| formula | symmetry | system | theory | result | measured |
|---|---|---|---|---|---|
| TlAgTe | Pnma | - | HSE06 | calculated VBM–CBM gap 1.15 eV | - |
| L12 Ni3Ge | - | - | r2SCAN, at 300 K with vibrations | vibrationally corrected r²SCAN volume at 300 K 11.16 Å³ per atom | - |
| fcc Fe23B6 | - | (110) face | r²SCAN | surface formation energy 2.57 J/m^2 | - |
| CuInTe2 | I-42d | - | HSE06 | calculated VBM–CBM gap 1.02 eV | band gap 0.95 eV |
| MnCo3B4 | Pm, #6 | - | r²SCAN | K0 269 GPa | - |
| TiNbIr2 | P4/mmm | start: r²SCAN | G0W0@r2SCAN | G_0W_0(r²SCAN) QP spectral weight Z at the Fermi energy 0.71; G0W0 band narrowing at the Fermi level (r2SCAN starting point) -8 %; width of the occupied bands in r²SCAN-based single-shot GW 9.11 eV | - |
| AgAsSe | Pbcn, #60 | (100) face | r²SCAN | surface formation energy 0.20 J/m^2 | - |
| cubic SrVO3 | Pm-3m, #221 | (110) face | r²SCAN | surface formation energy 1.31 J/m^2 | - |
| ordered Sr0.5Ca0.5H2 | Pnma, #62 | - | HSE06 | calculated Eg^dir 4.43 eV | - |
| TlLa3O6 | Ibca, #73 | without spin polarization | r²SCAN | V/N 17.7 Å³ per atom | - |
| Zn2TeSe | R3m | - | r2SCAN+rVV10 | ΔHf -0.65 eV per atom | - |
| Ti5NiSb3 | P63/mcm | - | r2SCAN+DMFT at 600 K with a fixed double counting, paramagnetic | DMFT-calculated electronic gap of the paramagnet 0.0 eV; ratio of the DMFT effective mass to the band mass 1.24; coefficient of the T-linear electronic heat capacity per formula unit in DMFT 19.0 mJ/(mol K²); largest equal-time local moment along one axis in DMFT 1.64 Bohr magnetons; largest long-lived local moment along one axis in paramagnetic DMFT 0.15 Bohr magnetons | - |
| CoBe | Pm-3m, #221 | - | revTPSS | density 6.68 g/cm3; DOS(EF) 0.86 per eV per atom | density 6.307 g/cm³ (X-ray density) |
| HfVGe | I4/mmm | (001) surface | PBEsol | work function Φ 3.23 eV | - |
| YPd2O4 | I41/a, #88 | - | r²SCAN | ΔHf -1.81 eV per atom | - |
| Lu2HgTe4 | Fd-3m, #227 | - | r2SCAN0 | magnetic moment per atom 0.00 Bohr magnetons per atom | - |